C4H11B10ClNO3Re (P1): calculated and measured properties

Volume: calculated: r2SCAN+rVV10 10.65 Å³/atom | experiment: 11.08 Å³/atom (110 K, diffraction)